According to rev-vdW-DF2, substitutional Br on the Te site in PtTiSe₂Te₂ (P3̄m1, No. 164) (Br doping level: 12.5%) has a density of states within about 0.4 eV of the Fermi energy of 0.609 states/eV per atom, a spin polarization near the Fermi level of 15.44 %, a M_tot per cell of 0.944 Bohr magnetons and a largest single-site spin moment (m_max) of 0.223 Bohr magnetons.

According to PBE+D3(BJ), Sn₄S₅Te₂Se (Pm, No. 6) has a density of states within about 0.4 eV of the Fermi energy of 0.202 states/eV per atom and an enthalpy of mixing ΔH_mix from the Pm end members Sn₄S₅Se₃ and Sn₄S₅Te₃ of 4.926 meV atom⁻¹.

According to LDA, the C11b AlCr₂(110) surface (t_film = 8.3 Å) (remark: doubtful) has a density of states within about 0.2 eV of the Fermi energy of 0.747 states/eV per atom.

According to r2SCAN, substitutional O on the C site in Mo₃TiC₂N₂ (P3̄m1, No. 164) (O doping level: 25%) has a density of states within about 0.4 eV of the Fermi energy of 0.395 states/eV per atom.

According to rev-vdW-DF2, substitutional Pb on the Bi site (6-fold site) in Bi₂TeI (R3̄m, No. 166) (25% Pb-doped, at a (0001) biaxial strain of -1.6% (ordered structure's axes)) has an a-axis lattice constant of 4.349 angstrom, a length of lattice vector c of 53.57 angstrom, a mean dopant-site bond length (CN = 6) of 3.254 angstrom and a relative change in volume per atom of -2.403 %.

According to PBE, a (110)-oriented surface of Mn₂CoAu intermetallic (P4/mmm, No. 123) (t_film = 8.4 Å) (remark: not the ground state) has a density of states within about 0.2 eV of the Fermi energy of 0.599 states/eV per atom, a spin polarization near the Fermi level of -29.99 % and a largest single-site spin moment (m_max) of 3.693 Bohr magnetons.

According to PBEsol, sodium iodide (NaI) (R3̄m, No. 166) has an a-axis lattice constant of 4.521 angstrom, a length of lattice vector c of 11.07 angstrom, a mass density of 3.811 g/cm^3, an average distance from each atom to its closest neighbor of 3.196 angstrom and an average distance between I and its 6 nearest neighbours of 3.196 angstrom. Experiment gives NaI (cubic, Fm-3m) a density of 3.6689 g/cm³ (single crystal, 300 K).

At the PBE level, the neutral As vacancy (site 1 of 5) in indium aluminum arsenide (In₄AlAs₅) (Cm, No. 8) (cell size N_atoms = 30) shows an average outward relaxation of the first-neighbor shell around the defect of -0.046 angstrom and a greatest distance moved by any host atom of 0.867 angstrom.

According to PET-OMAD-S (machine-learned potential), a neutral B interstitial defect in WC-type TaAs (36-site supercell, μ_As at the As-rich limit) has an E_f of 2.04 eV.

At the SevenNet-0 (machine-learned potential) level, GaInO₃ II shows a V/N of 12.0 Å³ per atom. When it is measured, the volume is 11.42 Å³/atom (diffraction).

According to PBEsol, the neutral O vacancy (next to 1 Mg and 3 Zn) in magnesium cadmium zinc oxide (MgCdZn₄O₆) (Pmm2, No. 25) (24-atom cell, μ_i = μ_i(pure element)) has an E_f of 4.33 eV.

According to PBEsol, Cl substituting for S (next to 2 Ga and 1 In) in a sheet of In3Ga3S2Se4 (16.7% Cl) has a work function φ of 4.13 eV.

At the HSE06@PBE level, magnesium lead oxide (MgPb₃O₄) (I4mm, No. 107) shows a calculated band gap E_g of 3.03 eV.

According to HSE03, the NiAs-type CrTe(112̄0) surface (t_film = 8.1 Å) has a largest single-site spin moment (m_max) of 4.007 Bohr magnetons.

At the PBE level, Ni2Al3In3 (P2/m) shows a mass density of 6.175 g/cm^3, an average distance from each atom to its closest neighbor of 2.644 angstrom, an a-axis lattice constant of 5.451 angstrom, a lattice parameter b of 3.147 angstrom, a length of lattice vector c of 8.735 angstrom and a β (conventional cell) of 103.1 deg.

At the PBE level, a (010)-oriented surface of indium gallium aluminum nitride (InGaAlN₃) (Cm, No. 8) (t_film = 14.7 Å) shows a VBM depth below vacuum of 5.22 eV.

At the r2SCAN level, a neutral Se-on-Te antisite (next to 1 Ti and 2 Zr) in a sheet of ZrTiSe2Te2 (36-atom cell, from the pure elements) (remark: doubtful: it includes the strain energy of another functional's geometry) shows an E_f of -0.73 eV.

According to PBEsol, a (010)-oriented surface of titanium ruthenium oxide (TiRuO₄) (Cmmm, No. 65) (t_film = 13.2 Å) (remark: doubtful) has a work function φ of 5.60 eV.

At the PBEsol level, L10 NiFe (P4/mmm) shows a V/N of 10.8 Å³ per atom. Experiment gives it a volume of 11.49 Å³/atom (diffraction).

According to PBEsol, TaTiGe₂Si₂ (F222, No. 22) has a lowest q = 0 optical phonon frequency ν_opt (minus sign if imaginary) of 110.7 1/cm.

At the rSCAN level, the Al₂InPAs₂(100) surface (Imm2, No. 44) (t_film = 6.1 Å) (remark: doubtful: it includes the strain energy of another functional's geometry) shows a surface energy of 0.84 J/m².

According to SevenNet-0 (machine-learned potential), a neutral N vacancy (site 2 of 8) in GeSi2N4 (Pm) (28-atom cell, from the pure elements) has an E_f of 2.99 eV.

According to LDA, the neutral Al vacancy (6-fold site) in δ-Ni₂Al₃ (P3̄m1, No. 164) (cell size N_atoms = 30) has a density of states within about 0.4 eV of the Fermi energy of 0.336 states/eV per atom.

At the PBE level, a neutral Ta vacancy (site 2 of 2) in LiAgTa2O6 (R3) (40-atom cell) shows a M_tot per cell of 1 Bohr magnetons and a largest single-site spin moment (m_max) of 0.338 Bohr magnetons.

According to PBEsol, lithium hafnium oxide (Li₂HfO₃) (C2/c, No. 15) has an a-axis lattice constant of 5.324 angstrom, a lattice parameter b of 8.929 angstrom, a length of lattice vector c of 5.322 angstrom, a mass density of 6.810 g/cm^3, an average distance from each atom to its closest neighbor of 2.055 angstrom and a β (conventional cell) of 112.1 deg. When Li2HfO3 (Cc) is measured, the density is 6.54 g/cm³ (directly measured, not X-ray density).

At the PBEsol level, the (001) surface of orthorhombic LaScO3 (Pnma) (5.6 Å film) shows an electron affinity of 2.15 eV.

According to PBE+U, the neutral Mn vacancy in manganese cobalt fluoride (MnCoF₄) (Cmm2, No. 35) (cell size N_atoms = 24) (remark: doubtful: the moment doesn't fit the electron count, so bands are partly filled on this k-mesh) has a M_tot per cell of 3.867 Bohr magnetons and a largest single-site spin moment (m_max) of 4.651 Bohr magnetons.

At the r2SCAN level, the (110) surface of zinc-blende AlAs (F-43m) (6.1 Å film) shows a surface energy of 0.92 J/m².

According to r2SCAN, the neutral Al vacancy (site 3 of 3) in indium aluminum phosphide (InAl₂P₃) (Pmm2, No. 25) (24-atom cell, μ_i = μ_i(pure element)) has an E_f of 5.39 eV.

At the MACE-MPA-0 (machine-learned potential) level, the neutral Ru vacancy in L21 SnFeRu₂ (32-atom cell, μ_i = μ_i(pure element)) shows an E_f of 0.58 eV.

At the r2SCAN level, AlBNSb (P3m1, No. 156) shows a density of states within about 0.4 eV of the Fermi energy of 0.077 states/eV per atom.

At the PBE level, substitutional C on the N site in cubic ZrN (substitution level 1/16) shows a density of states within about 0.4 eV of the Fermi energy of 0.304 states/eV per atom.